tetragonal MgLa$_2$Cu$_4$Si$_3$ (P$\bar{4}$m2), $\mathrm{Ca_{Mg}}$, 1 of 4 replaced | DFT-r2SCAN | substitution energy: 0.68 eV
monoclinic BiSbO$_3$ (P2$_1$) | DFT-r2SCAN (remark: doubtful) | m$_e$*: 0.68 m₀
trigonal InGa$_2$Al$_3$P$_6$ (P3m1), neutral $\mathrm{Ga_{P}}$ (next to 4 Ga), 48-site supercell | DFT-r2SCAN (remark: doubtful) | total spin moment per cell: 0.184 μB | max. atomic spin moment m$_s$: 0.023 μB
hexagonal Mg$_3$Y$_3$AuCu$_2$ (P$\bar{6}$2m) | PET-OMAD-S (machine-learned potential) | lowest zone-center optical phonon frequency (negative if imaginary): 83.15 cm-1
RhPd, (0001) film, about 9 Å thick ({0001} on the underlying hexagonal axes) | PBEsol+SOC | density of states within about 0.2 eV of the Fermi energy: 1.642 states/eV per atom
trigonal SrCoO$_6$At (P312), (11$\bar{2}$0) surface, 5.2 Å thin film | DFT-PBEsol | specific surface energy: 0.65 J m-2
tetragonal Zr$_2$TiZn$_3$ (P4/mmm), (101) surface, 12.2 Å thin film | WC (remark: doubtful: it includes the strain energy of another functional's geometry) | specific surface energy: 2.08 J m-2
orthorhombic Cd$_2$ZnSe$_3$ (Imm2), (010) surface, 12.6 Å thin film | DFT-r2SCAN | specific surface energy: 0.37 J m-2
monoclinic Sn$_6$GeSi$_5$ (Pm), neutral $\mathrm{V_{Sn}}$ (site 2 of 6), 24-site supercell | HSE12 | density of states within about 0.4 eV of the Fermi energy: 0.142 states/eV per atom
tetragonal LaPdIn$_4$Ga$_2$ (P4/mmm), neutral $\mathrm{H_{i}}$, 32-atom simulation cell, with respect to the elemental phases | DFT-r2SCAN (remark: doubtful: a label or description may not fit the structure that was computed) | E$_f$: 0.68 eV
hexagonal NaICl$_2$ (P6$_3$/mmc) | MS0 | m$_h$* (harmonic average over directions): 1.411 m₀
orthorhombic MoRh$_2$ (Pnma), (100) surface, 7.1 Å thin film | DFT-r2SCAN | work function Φ: 4.69 eV
perovskite ScVO$_3$, neutral $\mathrm{Vac_{V}}$, 40-site supercell | DFT-HSE06 | calculated largest spacing between adjacent energy levels near the Fermi level: 1.638 eV | calculated E$_{LUMO}$ − E$_{HOMO}$: 1.638 eV | total spin moment per cell: 11 μB | max. atomic spin moment m$_s$: 1.640 μB
In3Ga5As8 (R3m), neutral As vacancy (site 3 of 8), 48-atom cell, from the pure elements | DFT-HSE06 (remark: doubtful: it includes the strain energy of another functional's geometry) | E$_f$: 3.70 eV
orthorhombic NbIr (Pmma), $\mathrm{Mo_{Nb}}$ (site 2 of 2), 1 of 12 replaced | DFT-r2SCAN | substitution energy: 0.45 eV
monoclinic Pb$_7$S$_5$Se$_2$ (C2/m) | HISS+SOC | calculated largest spacing between adjacent energy levels near the Fermi level: 0.320 eV | calculated E$_{LUMO}$ − E$_{HOMO}$: 0.320 eV
hexagonal HfTa$_2$AlC$_2$ (P6$_3$/mmc), $\mathrm{N_{C}}$, 1 of 16 replaced | PET-OMAD-S (machine-learned potential) | substitution energy: -1.45 eV
tetragonal MoRh$_2$Cu (I4/mmm) | DFT-HSE06 | density of states within about 0.4 eV of the Fermi energy: 0.395 states/eV per atom | Voigt–Reuss–Hill shear modulus: 111.7 GPa | modulus of elasticity (Hill average): 294.4 GPa | polycrystalline Poisson's ratio ν (Hill average): 0.317 | v$_L$ (polycrystal): 6.088 km/s | isotropic aggregate V$_S$: 3.149 km/s
orthorhombic FeCoPd$_2$AsP (I2$_1$2$_1$2$_1$) | AM05 | density of states within about 0.4 eV of the Fermi energy: 0.743 states/eV per atom
rhombohedral ordered In$_{0.25}$Ga$_{0.75}$P$_{0.25}$As$_{0.75}$ (R3m), neutral $\mathrm{As_{P}}$, 32-atom simulation cell, with respect to the elemental phases | r2SCAN+rVV10 | E$_f$: -0.01 eV
monoclinic CaV$_2$O$_6$ (C2/c) | PET-OMAD-S+D3(BJ) (machine-learned potential) (remark: without LO-TO splitting) | highest Γ-point phonon frequency: 970 cm-1; vs lab value: CaV2O6 (C2/m): highest zone-centre phonon 958 cm⁻¹ (powder, Raman spectroscopy)
sodalite-type Ca$_4$Al$_6$O$_{13}$ | r2SCAN0 | calculated largest spacing between adjacent energy levels near the Fermi level: 6.517 eV | calculated E$_{LUMO}$ − E$_{HOMO}$: 6.517 eV
FeB-type ZrGe, $\mathrm{Ta_{Zr}}$, 1 of 16 replaced | N12 (remark: doubtful: the average over energy may be far from the value at the Fermi level itself, and can even change the other way) | density of states within about 0.4 eV of the Fermi energy: 0.341 states/eV per atom
Ti2Cu3Al (P63/mmc), (10-10) surface, 12.8 Å film | DFT-HSE06 | net magnetization: 0.55 Bohr magnetons per atom